DFT results

Formula; Symmetry; System; Method; Result; experiment
AgPdO₂; P2/m, monoclinic; -; HSE06 hybrid DFT; "calculated smallest valence-to-conduction band separation at the same k-point 1.80 eV; calculated fundamental gap including spin–orbit effects 1.24 eV"; -
SrCuGaGe₂; I4̄m2, tetragonal; -; r2SCAN meta-GGA; density of electronic states at ε_F 0.18 per eV per atom; -
MgZr₃Pd₄; I4/mmm, tetragonal; -; r2SCAN meta-GGA; "absolute value of the nuclear quadrupole coupling constant of palladium 18.4 MHz; maximum palladium nuclear quadrupole resonance (NQR) frequency 5.03 MHz"; -
SrMnPtO₆; P312, trigonal; -; r2SCAN meta-GGA; "shear modulus μ 44.0 GPa; Young's modulus of elasticity 116 GPa; Poisson's ratio (μ) 0.32; mass density 6.01 g/cc; bulk modulus B 96.6 GPa; universal anisotropy index A^U 1.1"; -
SrLaSe₂F; P4/nmm, tetragonal; -; r2SCAN+rVV10; volume 26.3 Å3/atom; -
Pt₄Zn₄Ga₃; Immm, orthorhombic; -; r2SCAN meta-GGA; "Fermi-level DOS projected onto Pt 5d orbitals (per eV per Pt atom) 0.32; Fermi-level DOS projected onto Zn 3d orbitals (per eV per Zn atom) 0.008; Fermi-level DOS projected onto Ga 4s orbitals (per eV per Ga atom) 0.053; Fermi-level DOS projected onto Ga 4p orbitals (per eV per Ga atom) 0.39"; -
RaAl₂As₂O₇; R32, rhombohedral; -; HSE06 hybrid DFT; "calculated smallest valence-to-conduction band separation at the same k-point 5.78 eV; calculated fundamental gap including spin–orbit effects 5.73 eV; calculated lowest direct energy gap with spin–orbit effects 5.77 eV"; -
Rb₂NaMg₂H₇; I4/mmm, tetragonal; -; r2SCAN shifted to the HSE06 gap; "direct-transition absorption onset at α = 1 × 10⁴ cm⁻¹ 4.37 eV; calculated blueshift of the absorption onset from the bandgap 0.15 eV; direct-transition absorption onset at α = 10 × 10⁴ cm⁻¹ 4.87 eV; α_dir(589 nm) 0.00 per μm; ideal solar cell efficiency for a 0.5 μm thick absorber with direct absorption only 0.0 %"; -
Sr2ZnMoO6; P21/c; -; HSE06 hybrid DFT; "calculated smallest valence-to-conduction band separation at the same k-point 3.85 eV; calculated fundamental gap including spin–orbit effects 3.65 eV"; Sr2ZnMoO6 (I4/m): band gap = 2.7 eV (powder, diffuse reflectance)
CsPaIrO₆; Imma, orthorhombic; -; r2SCAN meta-GGA; volume 17.5 Å3/atom; -
Ba2Sb2As; Immm; -; r2SCAN+rVV10; "main component V_zz of the EFG tensor at Ba -5.13 ×10²¹ V/m²; η of the EFG at Ba 0.67; absolute value of the nuclear quadrupole coupling constant of barium 29.3 MHz; maximum barium nuclear quadrupole resonance (NQR) frequency 15.7 MHz; main component V_zz of the EFG tensor at Sb -39.6 ×10²¹ V/m²; η of the EFG at Sb 0.70"; -
Sn₅(PO₄)₆; R3̄, rhombohedral; -; r2SCAN shifted to the HSE06 gap; "ordinary refractive index at 589 nm 1.70; n (E ∥ c, λ = 589 nm) 1.73"; -
Bi2PdZrO6; C2; -; r2SCAN meta-GGA; calculated lowest direct energy gap with spin–orbit effects 1.47 eV; -
Pd12Cu6Se; R-3; -; r2SCAN meta-GGA; "Drude plasma frequency 2.44 eV; root mean square (RMS) electron velocity on the Fermi surface 1.89 ×10⁵ m/s; λ × ρ_0 19.1 ×10⁻¹⁶ Ω m²; minimum plasma energy ħω_p 2.33 eV; highest plasma frequency ω_p in any direction 2.64 eV; resistivity scaling figure of merit ρλ for the best axis 17.4 ×10⁻¹⁶ Ω m²"; -
TaCrP; P4/nmm, tetragonal; -; r2SCAN meta-GGA; "reflectance at 450 nm 59 %; reflectance at 550 nm 58 %; reflectance at 633 nm 55 %; reflectance at 650 nm 55 %"; -
Ba2TiNbO6; Fm-3m; -; r2SCAN+U; "average Bader volume of Ba 20.8 Å^3; average Bader volume of Ti 7.4 Å^3; average Bader volume of Nb 9.4 Å^3; average Bader volume of O 12.4 Å^3"; -
CuInSn; F4̄3m, cubic; -; r2SCAN meta-GGA; "absorption cross section per unit volume of a small sphere in water from 400 to 700 nm 8.5 μm²/μm³; absorption cross section per unit volume of a small sphere in water from 700 to 1350 nm 3.5 μm²/μm³"; -
Mg₁₄TiVO₁₆; Pmmm, orthorhombic; -; r2SCAN+U shifted to the HSE06 gap; "long-wavelength index of refraction 1.79; optical dielectric constant 3.22; refractive index at 589 nm 1.83; Δn(λ → ∞) 0.030; 589 nm birefringence 0.045; direct-transition absorption onset at α = 1 × 10⁴ cm⁻¹ 3.27 eV"; -
RbPbBiBr₆; P3̄1c, trigonal; -; r2SCAN+rVV10; "bismuth 6s band centre (filled states only, valence band top at zero) -9.26 eV; per-atom electron population of the occupied Bi(6p) states 2.0; per-atom electron population of the occupied Br(4p) states 5.4; bromine 4p band centre (filled states only, valence band top at zero) -1.35 eV"; -
Ba₂CaNpS₆; P2₁/c, monoclinic; -; r2SCAN+rVV10; volume 27.0 Å3/atom; -
LaC₂BrO₆; C2/c, monoclinic; -; r2SCAN shifted to the HSE06 gap; "direct-transition absorption onset at α = 1 × 10⁴ cm⁻¹ 5.01 eV; calculated blueshift of the absorption onset from the bandgap 0.05 eV; direct-transition absorption onset at α = 10 × 10⁴ cm⁻¹ 5.09 eV; α_dir(589 nm) 0.00 per μm; ideal solar cell efficiency for a 0.5 μm thick absorber with direct absorption only 0.0 %"; -
elpasolite Cs₂NaScBr₆; Fm3̄m, cubic; -; r2SCAN+rVV10; "E_hull 0.0 meV/atom; atomization energy per atom 3.61 eV atom⁻¹; mass density 4.08 g/cc"; -
RbC₂AsO₆; C2/c, monoclinic; -; r2SCAN meta-GGA; "electron effective mass m_e* at 14° from c 2.5 mₑ; b-axis electron effective mass 20 mₑ; electron effective mass at 14° from the normal to the bc plane 22 mₑ"; -
La₂IrAgGa; P2₁/m, monoclinic; -; r2SCAN meta-GGA; "real part of the relative permittivity at 633 nm -1.8; ε_2 at 633 nm 17"; -
Rb₂CoMnBr₆; P1̄, triclinic; -; HSE06 hybrid DFT; calculated smallest valence-to-conduction band separation at the same k-point 3.47 eV; -
C₉H₈AgN₅O₃S₂; P2₁, monoclinic; -; r2SCAN+rVV10; "∂E_g/∂p -31.1 meV/GPa; calculated ∂E_g/∂(ln V) 0.49 eV; calculated rate of change of the minimum vertical gap with the natural logarithm of volume 1.00 eV; bulk modulus B 15.8 GPa"; -
CaRuIr₂Ga₄; R3̄m, rhombohedral; 193Ir Mössbauer spectrum; r2SCAN meta-GGA; Ir IS vs. Ir metal -0.32 mm/s; -
SrPtAuBi₂; P2₁/m, monoclinic; -; r2SCAN+rVV10; "absorptive part of the interband relative permittivity at 3 eV 13; absorptive part of the interband relative permittivity at 5 eV 7.1"; -
CaMg₃Al₂; C2/m, monoclinic; -; r2SCAN meta-GGA; "main component V_zz of the EFG tensor at Ca 0.73 ×10²¹ V/m²; η of the EFG at Ca 0.03; absolute value of the nuclear quadrupole coupling constant of calcium 0.718 MHz; maximum calcium nuclear quadrupole resonance (NQR) frequency 0.154 MHz"; -
CaMg₂SbN; P4/mmm, tetragonal; -; HSE06 hybrid DFT; calculated bandgap energy 0.68 eV; -
La₃Cu₆Ga₅; Immm, orthorhombic; -; r2SCAN meta-GGA; density of electronic states at ε_F 0.61 per eV per atom; -
YMn₂AlO₂(BO₃)₂; Pc, monoclinic; -; r2SCAN+U; "∂E_g/∂p 2.8 meV/GPa; calculated ∂E_g/∂(ln V) -0.38 eV; d ln M/d ln V 0.06; bulk modulus B 136 GPa"; -